EAM (force field) gives FePtNi2 (space group Pmma) (+1.5% biaxial strain in the (100) plane) a volume of 11.8 Å³/atom.
DFT (PBEsol) gives hcp Ru (space group P63/mmc) a density of states within about 0.2 eV of the Fermi level of 0.795 states/eV per atom, a mean Fermi velocity of 6.574 10⁵ m/s, a shear modulus (Hill average) of 219.7 GPa, a Young's modulus (Hill average) of 544.0 GPa, an elastic constant C11 of 631.1 GPa and an elastic constant C12 of 196.4 GPa. Measurements on Ru (P63/mmc) find a shear modulus of 172.6 GPa, a Young's modulus of 430 GPa, a C11 of 576.3 GPa and a C12 of 188 GPa (hexagonal, single crystal, 298 K).
PET-OMAD-S (machine-learned potential) predicts that beta-Sn-type indium antimonide ((001)-plane biaxial strain: +1%) has a volume of 27.1 Å³/atom. When unstrained InSb (F-43m) is measured, the volume is 33.85 Å³/atom (diffraction).
RPBE predicts that body-centered cubic aluminum has a computed band gap of 0.00 eV. In the lab, Al (Fm-3m) shows a band gap of 0 eV (a metal, no gap).
AM05 predicts that vacancy-ordered double perovskite rubidium hexachlorotellurate ((001)-plane biaxial strain: -1.2%) has a mean electron effective mass of 0.63 m_e.
hybrid DFT (HSE06) gives In2Ga2N3As (space group #6) (+0.75% strain applied along the [100] axis) (remark: doubtful: the step to a band edge, which was taken from another method's bands, may not hold here) a computed band gap of 0.00 eV.
SevenNet-l3i5+D3(BJ) (machine-learned potential) gives Ag2CdGeSe4 (space group #121) (remark: without LO-TO splitting) a highest zone-center phonon frequency of 260 cm-1.
DFT (PBE) predicts that Y2GaAl3N6 (space group #8) has a mean distance from the Y site to its 4 nearest neighbours of 2.226 Å.
GFN1-xTB (tight binding) gives SiSn (space group #166) (+2% biaxial (11-20) strain at constant perpendicular cell length) an energy relative to the unstrained cell of 10.06 meV/atom and a mean in-plane stress, positive in tension of 2.779 GPa.
MACE-MPA-0 (machine-learned potential) predicts that tetragonal tungsten trioxide (space group #129) ((110)-plane biaxial strain: -1.5%) has an energy relative to the unstrained cell of 9.794 meV/atom and a mean in-plane stress, positive in tension of -7.659 GPa.
PET-OMat-S (machine-learned potential) predicts that CoNiGe (space group #156) has a formation energy of -0.18 eV/atom.
DFT (PBE) predicts that WFeCu2Sb2 (space group #99) (under uniaxial strain of +4.5% in the [110] direction, other dimensions fixed) has a net magnetic moment of 0.00 μB/atom.